Computed values

## LiPrAg2P2 (P-3m1)
Boltzmann equation in r2SCAN+rVV10 results
r2SCAN BTE coherent share of κ_lat at room temperature: 11.60 %
mean ratio of phonon line width to phonon frequency at room temperature (DFT-BTE, r2SCAN): 5.88 %

## Sn3SiO8 (Immm)
Boltzmann equation in r2SCAN results
r2SCAN BTE coherent share of κ_lat at room temperature: 2.43 %
κL,max/κL,min at room temperature (r2SCAN, BTE): 1.63
r2SCAN BTE phonon thermal conductivity κph in the direction of poorest heat conduction at room temperature: 13.84 W/(m·K)
mean ratio of phonon line width to phonon frequency at room temperature (DFT-BTE, r2SCAN): 1.74 %
average κL (r2SCAN, 300 K): 18.0 W/(m·K)

## CaSiTeO6 (#149)
Boltzmann equation in r2SCAN results
r2SCAN BTE coherent share of κ_lat at room temperature: 1.30 %
κL,max/κL,min at room temperature (r2SCAN, BTE): 2.82
r2SCAN BTE phonon thermal conductivity κph in the direction of poorest heat conduction at room temperature: 6.15 W/(m·K)
mean ratio of phonon line width to phonon frequency at room temperature (DFT-BTE, r2SCAN): 0.86 %
Tr(κL)/3 at room temperature from DFT (r2SCAN) and the Boltzmann transport equation: 13.62 W/(m·K)
direction-averaged κL (r2SCAN, 300 K, 20 nm grains): 4.68 W/(m·K)

## beta-CdC2O4
Boltzmann equation in r2SCAN results
r2SCAN BTE coherent share of κ_lat at room temperature: 7.20 %
κL,max/κL,min at room temperature (r2SCAN, BTE): 2.64
r2SCAN BTE phonon thermal conductivity κph in the direction of poorest heat conduction at room temperature: 2.26 W/(m·K)
mean ratio of phonon line width to phonon frequency at room temperature (DFT-BTE, r2SCAN): 3.54 %
average κL (r2SCAN, 300 K): 3.51 W/(m·K)

## Sr2CaAlO4F (Fmmm)
Boltzmann equation in r2SCAN results
r2SCAN BTE coherent share of κ_lat at room temperature: 25.79 %
κL,max/κL,min at room temperature (r2SCAN, BTE): 1.05
r2SCAN BTE phonon thermal conductivity κph in the direction of poorest heat conduction at room temperature: 2.31 W/(m·K)
mode-averaged phonon linewidth normalized by frequency at room temperature with the r2SCAN meta-GGA: 4.1 %
Tr(κL)/3 at room temperature from DFT (r2SCAN) and the Boltzmann transport equation: 2.37 W/(m·K)

## RuAsTe (#14)
Boltzmann equation in r2SCAN+rVV10 results
r2SCAN BTE coherent share of κ_lat at room temperature: 0.46 %
κL,max/κL,min at room temperature (r2SCAN, BTE): 1.17
r2SCAN BTE phonon thermal conductivity κph in the direction of poorest heat conduction at room temperature: 22.07 W/(m·K)
mean ratio of phonon line width to phonon frequency at room temperature (DFT-BTE, r2SCAN): 0.19 %
Tr(κL)/3 at room temperature from DFT (r2SCAN) and the Boltzmann transport equation: 24.23 W/(m·K)

## LuAlO3 perovskite
Boltzmann equation in r2SCAN results
r2SCAN BTE coherent share of κ_lat at room temperature: 5.00 %
κL,max/κL,min at room temperature (r2SCAN, BTE): 1.11
r2SCAN BTE phonon thermal conductivity κph in the direction of poorest heat conduction at room temperature: 10.37 W/(m·K)
mean ratio of phonon line width to phonon frequency at room temperature (DFT-BTE, r2SCAN): 1.40 %
average κL (r2SCAN, 300 K): 11.1 W/(m·K)
measured: thermal conductivity 11 W/(m K) (perovskite, single crystal, undoped, approximate literature average)

## CdI2-type MgBr2
Boltzmann equation in r2SCAN+rVV10 results
r2SCAN BTE coherent share of κ_lat at room temperature: 2.00 %
κL,max/κL,min at room temperature (r2SCAN, BTE): 6.45
r2SCAN BTE phonon thermal conductivity κph in the direction of poorest heat conduction at room temperature: 0.96 W/(m·K)
mean ratio of phonon line width to phonon frequency at room temperature (DFT-BTE, r2SCAN): 4.20 %
Tr(κL)/3 at room temperature from DFT (r2SCAN) and the Boltzmann transport equation: 4.44 W/(m·K)

## K4Hf5O12 (#164)
Boltzmann equation in r2SCAN results
r2SCAN BTE coherent share of κ_lat at room temperature: 13.40 %
κL,max/κL,min at room temperature (r2SCAN, BTE): 1.44
r2SCAN BTE phonon thermal conductivity κph in the direction of poorest heat conduction at room temperature: 3.11 W/(m·K)
mean ratio of phonon line width to phonon frequency at room temperature (DFT-BTE, r2SCAN): 2.77 %
average κL (r2SCAN, 300 K): 4.01 W/(m·K)

## petedunnite (CaZnSi2O6) (#15)
Boltzmann equation in r2SCAN results
r2SCAN BTE coherent share of κ_lat at room temperature: 11.38 %
κL,max/κL,min at room temperature (r2SCAN, BTE): 2.05
r2SCAN BTE phonon thermal conductivity κph in the direction of poorest heat conduction at room temperature: 3.79 W/(m·K)
mode-averaged phonon linewidth normalized by frequency at room temperature with the r2SCAN meta-GGA: 2.0 %
average κL (r2SCAN, 300 K): 5.25 W/(m·K)

## Rb2Sb4O11 (C2/m)
Boltzmann equation in r2SCAN results
r2SCAN BTE coherent share of κ_lat at room temperature: 16.13 %
ratio of the largest to the smallest principal lattice thermal conductivity at room temperature calculated with r2SCAN: 1.43
r2SCAN phonon thermal conductivity κph in the direction of poorest heat conduction at room temperature: 1.65 W/(m·K)
mode-averaged phonon linewidth normalized by frequency at room temperature with the r2SCAN meta-GGA: 1.6 %
Tr(κL)/3 at room temperature from DFT (r2SCAN) and the Boltzmann transport equation: 2.02 W/(m·K)

## corundum-type Mg4Nb2O9
Boltzmann equation in r2SCAN+rVV10 results
r2SCAN BTE coherent share of κ_lat at room temperature: 7.56 %
r2SCAN+rVV10 anisotropy ratio (max/min) of the lattice thermal conductivity at room temperature: 1.05
smallest principal value of the lattice thermal conductivity tensor at room temperature from r²SCAN with van der Waals interactions: 8.05 W/(m·K)
mean relative phonon linewidth at room temperature (dispersion-corrected r2SCAN): 1.7 %
Tr(κL)/3 at room temperature from DFT (r2SCAN) and the Boltzmann transport equation: 8.19 W/(m·K)

## ZnInSbSe (#160)
Boltzmann equation in r2SCAN+rVV10 results
r2SCAN BTE coherent share of κ_lat at room temperature: 2.49 %
mean ratio of phonon line width to phonon frequency at room temperature (DFT-BTE, r2SCAN): 4.07 %

## Ni2GeO4 (Fd-3m)
Boltzmann equation in r2SCAN results
r2SCAN BTE coherent share of κ_lat at room temperature: 2.00 %
mode-averaged phonon linewidth normalized by frequency at room temperature with the r2SCAN meta-GGA: 0.9 %

## Te2SO7 (#31)
Boltzmann equation in r2SCAN+rVV10 results
r2SCAN BTE coherent share of κ_lat at room temperature: 15.00 %
r2SCAN+rVV10 anisotropy ratio (max/min) of the lattice thermal conductivity at room temperature: 1.39
r2SCAN BTE phonon thermal conductivity κph in the direction of poorest heat conduction at room temperature: 1.50 W/(m·K)
mean relative phonon linewidth at room temperature (dispersion-corrected r2SCAN): 3.2 %
Tr(κL)/3 at room temperature from DFT (r2SCAN) and the Boltzmann transport equation: 1.73 W/(m·K)

## PtGeS (#29)
Boltzmann equation in r2SCAN results
r2SCAN BTE coherent share of κ_lat at room temperature: 0.22 %
κL,max/κL,min at room temperature (r2SCAN, BTE): 1.33
r2SCAN BTE phonon thermal conductivity κph in the direction of poorest heat conduction at room temperature: 18.99 W/(m·K)
mean ratio of phonon line width to phonon frequency at room temperature (DFT-BTE, r2SCAN): 0.29 %
average κL (r2SCAN, 300 K): 22.44 W/(m·K)

## CsTe2O6 (#166)
Boltzmann equation in r2SCAN results
r2SCAN BTE coherent share of κ_lat at room temperature: 15.35 %
ratio of the largest to the smallest principal lattice thermal conductivity at room temperature calculated with r2SCAN: 1.04
r2SCAN phonon thermal conductivity κph in the direction of poorest heat conduction at room temperature: 2.45 W/(m·K)
mode-averaged phonon linewidth normalized by frequency at room temperature with the r2SCAN meta-GGA: 2.4 %
Tr(κL)/3 at room temperature from DFT (r2SCAN) and the Boltzmann transport equation: 2.48 W/(m·K)

## TlBiSe2 (#166)
Boltzmann equation in r2SCAN+rVV10 results
r2SCAN BTE coherent share of κ_lat at room temperature: 13.37 %
κL,max/κL,min at room temperature (r2SCAN, BTE): 1.27
r2SCAN BTE phonon thermal conductivity κph in the direction of poorest heat conduction at room temperature: 0.93 W/(m·K)
mean ratio of phonon line width to phonon frequency at room temperature (DFT-BTE, r2SCAN): 6.42 %
Tr(κL)/3 at room temperature from DFT (r2SCAN) and the Boltzmann transport equation: 1.09 W/(m·K)
measured: thermal conductivity 1.1 W/(m K) (300 K, less the electrons' part)

## Mg3ZnO4 (#221)
Boltzmann equation in r2SCAN results
r2SCAN BTE coherent share of κ_lat at room temperature: 2.68 %
κL,max/κL,min at room temperature (r2SCAN, BTE): 1.00
r2SCAN phonon thermal conductivity κph in the direction of poorest heat conduction at room temperature: 23.2 W/(m·K)
mean ratio of phonon line width to phonon frequency at room temperature (DFT-BTE, r2SCAN): 1.51 %
Tr(κL)/3 at room temperature from DFT (r2SCAN) and the Boltzmann transport equation: 23.15 W/(m·K)

## YMoN3 (#15)
Boltzmann equation in r2SCAN results
r2SCAN BTE coherent share of κ_lat at room temperature: 6.00 %
κL,max/κL,min at room temperature (r2SCAN, BTE): 2.04
r2SCAN BTE phonon thermal conductivity κph in the direction of poorest heat conduction at room temperature: 4.23 W/(m·K)
mean ratio of phonon line width to phonon frequency at room temperature (DFT-BTE, r2SCAN): 1.90 %
Tr(κL)/3 at room temperature from DFT (r2SCAN) and the Boltzmann transport equation: 6.03 W/(m·K)
direction-averaged κL (r2SCAN, 300 K, 20 nm grains): 2.77 W/(m·K)

## KTlO2 (#194)
Boltzmann equation in r2SCAN results
r2SCAN BTE coherent share of κ_lat at room temperature: 6.00 %
κL,max/κL,min at room temperature (r2SCAN, BTE): 1.70
r2SCAN BTE phonon thermal conductivity κph in the direction of poorest heat conduction at room temperature: 3.00 W/(m·K)
mean ratio of phonon line width to phonon frequency at room temperature (DFT-BTE, r2SCAN): 4.30 %
average κL (r2SCAN, 300 K): 4.4 W/(m·K)

## HgCd2O3 (#166)
Boltzmann equation in r2SCAN results
r2SCAN BTE coherent share of κ_lat at room temperature: 4.96 %
κL,max/κL,min at room temperature (r2SCAN, BTE): 1.36
r2SCAN phonon thermal conductivity κph in the direction of poorest heat conduction at room temperature: 5.12 W/(m·K)
mean ratio of phonon line width to phonon frequency at room temperature (DFT-BTE, r2SCAN): 4.42 %
Tr(κL)/3 at room temperature from DFT (r2SCAN) and the Boltzmann transport equation: 5.73 W/(m·K)

## MgZn3Te4 (#121)
Boltzmann equation in r2SCAN+rVV10 results
r2SCAN BTE coherent share of κ_lat at room temperature: 0.71 %
κL,max/κL,min at room temperature (r2SCAN, BTE): 1.03
r2SCAN BTE phonon thermal conductivity κph in the direction of poorest heat conduction at room temperature: 12.75 W/(m·K)
mean relative phonon linewidth at room temperature (dispersion-corrected r2SCAN): 1.0 %
Tr(κL)/3 at room temperature from DFT (r2SCAN) and the Boltzmann transport equation: 13.02 W/(m·K)

## Ca9Sn3O2 (#164)
Boltzmann equation in r2SCAN results
r2SCAN BTE coherent share of κ_lat at room temperature: 9.99 %
κL,max/κL,min at room temperature (r2SCAN, BTE): 1.09
r2SCAN BTE phonon thermal conductivity κph in the direction of poorest heat conduction at room temperature: 4.00 W/(m·K)
mean ratio of phonon line width to phonon frequency at room temperature (DFT-BTE, r2SCAN): 1.88 %
Tr(κL)/3 at room temperature from DFT (r2SCAN) and the Boltzmann transport equation: 4.23 W/(m·K)

## Al2Si4O10(O2) (P-1)
Boltzmann equation in r2SCAN+rVV10 results
r2SCAN BTE coherent share of κ_lat at room temperature: 2.28 %
κL,max/κL,min at room temperature (r2SCAN, BTE): 12.60
r2SCAN BTE phonon thermal conductivity κph in the direction of poorest heat conduction at room temperature: 2.45 W/(m·K)
mean ratio of phonon line width to phonon frequency at room temperature (DFT-BTE, r2SCAN): 0.99 %
Tr(κL)/3 at room temperature from DFT (r2SCAN) and the Boltzmann transport equation: 19.83 W/(m·K)
orientationally averaged lattice contribution to the thermal conductivity for a crystallite size of 20 nm at room temperature (vdW-corrected r2SCAN): 7.76 W/(m·K)

## CuAlTe2 (I-42d)
Boltzmann equation in r2SCAN+rVV10 results
r2SCAN BTE coherent share of κ_lat at room temperature: 1.00 %
κL,max/κL,min at room temperature (r2SCAN, BTE): 1.03
r2SCAN BTE phonon thermal conductivity κph in the direction of poorest heat conduction at room temperature: 10.71 W/(m·K)
mean ratio of phonon line width to phonon frequency at room temperature (DFT-BTE, r2SCAN): 0.95 %
average lattice thermal conductivity at room temperature (r2SCAN+rVV10): 10.9 W/(m·K)
measured: thermal conductivity 5.6 W/(m K) (300 K, less the electrons' part)

## LaLuS3 (#62)
Boltzmann equation in r2SCAN results
r2SCAN BTE coherent share of κ_lat at room temperature: 10.97 %
κL,max/κL,min at room temperature (r2SCAN, BTE): 1.49
r2SCAN phonon thermal conductivity κph in the direction of poorest heat conduction at room temperature: 1.60 W/(m·K)
mean ratio of phonon line width to phonon frequency at room temperature (DFT-BTE, r2SCAN): 2.46 %
Tr(κL)/3 at room temperature from DFT (r2SCAN) and the Boltzmann transport equation: 1.92 W/(m·K)

## CsLa2CuSe4 (#63)
Boltzmann equation in r2SCAN results
r2SCAN BTE coherent share of κ_lat at room temperature: 8.64 %
κL,max/κL,min at room temperature (r2SCAN, BTE): 1.65
r2SCAN BTE phonon thermal conductivity κph in the direction of poorest heat conduction at room temperature: 1.30 W/(m·K)
mean ratio of phonon line width to phonon frequency at room temperature (DFT-BTE, r2SCAN): 2.99 %
Tr(κL)/3 at room temperature from DFT (r2SCAN) and the Boltzmann transport equation: 1.64 W/(m·K)

## Ca3TeO6 (R-3)
Boltzmann equation in r2SCAN results
r2SCAN BTE coherent share of κ_lat at room temperature: 4.16 %
κL,max/κL,min at room temperature (r2SCAN, BTE): 1.08
r2SCAN BTE phonon thermal conductivity κph in the direction of poorest heat conduction at room temperature: 8.47 W/(m·K)
mode-averaged phonon linewidth normalized by frequency at room temperature with the r2SCAN meta-GGA: 1.4 %
average κL (r2SCAN, 300 K): 8.93 W/(m·K)

## NaSmS2 (#166)
Boltzmann equation in r2SCAN results
r2SCAN BTE coherent share of κ_lat at room temperature: 2.00 %
κL,max/κL,min at room temperature (r2SCAN, BTE): 2.39
r2SCAN BTE phonon thermal conductivity κph in the direction of poorest heat conduction at room temperature: 1.88 W/(m·K)
mean ratio of phonon line width to phonon frequency at room temperature (DFT-BTE, r2SCAN): 2.40 %
average κL (r2SCAN, 300 K): 3.62 W/(m·K)

## CdIn4As4Se (#160)
Boltzmann equation in r2SCAN+rVV10 results
r2SCAN BTE coherent share of κ_lat at room temperature: 1.40 %
κL,max/κL,min at room temperature (r2SCAN, BTE): 1.31
r2SCAN BTE phonon thermal conductivity κph in the direction of poorest heat conduction at room temperature: 7.99 W/(m·K)
mean ratio of phonon line width to phonon frequency at room temperature (DFT-BTE, r2SCAN): 1.38 %
average lattice thermal conductivity at room temperature (r2SCAN+rVV10): 9.65 W/(m·K)

## BiZnO3 (#146)
Boltzmann equation in r2SCAN results
r2SCAN BTE coherent share of κ_lat at room temperature: 27.77 %
κL,max/κL,min at room temperature (r2SCAN, BTE): 1.08
r2SCAN BTE phonon thermal conductivity κph in the direction of poorest heat conduction at room temperature: 1.90 W/(m·K)
mean ratio of phonon line width to phonon frequency at room temperature (DFT-BTE, r2SCAN): 6.91 %
Tr(κL)/3 at room temperature from DFT (r2SCAN) and the Boltzmann transport equation: 1.99 W/(m·K)